Calculated properties

[r2SCAN+SOC] Al4Rh2MoNb (P-4m2): near-Fermi-level density of states (DOS, window half-width ≈ 0.2 eV) = 0.669 states/eV per atom
[WC] TaNbRu2 (P4/mmm): calculated energy band gap = 0.00 eV
[evGW0@PBEsol] AlInAg2Te2Se2 (P1): calculated energy band gap = 1.30 eV
[PET-OMat-S (machine-learned potential)] GaFe8 (I4/mmm): atomic volume = 11.7 Å^3/atom
[PET-OMat-S (machine-learned potential)] Ga2AlPSb2 (P3m1), -2% biaxial strain in the (10-10) plane: softest optical mode frequency at q = 0 (negative if unstable) = 38.18 1/cm
[GGA-PBEsol] Al3AuLa3Si2 (P-62m): room-temperature resistivity = 121.9 μΩ cm
[rev-vdW-DF2] AsP5 (Cm): softest optical mode frequency at q = 0 (negative if unstable) = 87.19 1/cm, mean phonon thermal conductivity κph at a temperature of 300 K = 14.06 W m-1 K-1, isotropic average of the lattice thermal conductivity tensor at 300 K in the absence of isotopic disorder = 14.06 W m-1 K-1
[r2SCAN+rVV10] MnSe2 (P-3m1), on the lattice of MnS2 (remark: without LO-TO splitting): highest-frequency Γ mode without LO–TO splitting = 326 1/cm
[PET-OMAD-S (machine-learned potential)] Ta2W5 (R-3m): softest optical mode frequency at q = 0 (negative if unstable) = 120.4 1/cm
[GGA-PBEsol] Co2NiAl (P4/mmm), at 12 GPa: softest optical mode frequency at q = 0 (negative if unstable) = 208.9 1/cm
[HSE] ScAg2CsP2O8 (P-3m1): softest optical mode frequency at q = 0 (negative if unstable) = -167.4 1/cm
[HSE] InZnTi2 (P4/mmm): calculated energy band gap = 0.00 eV
[optPBE-vdW] B2 GaCo (Pm-3m): atomic volume = 12.0 Å^3/atom; vs experimental value: volume = 11.98 Å³/atom (diffraction)
[MS-PBEl] Zn2CdMg2Te5 (I-4m2): hole conductivity effective mass (directional harmonic mean) = 0.334 mₑ
[revM11] InCaO2I (C2/m): calculated direct band gap = 7.952 eV
[r²SCAN] InAuSe4 (C2/m): atomic volume = 24.5 Å^3/atom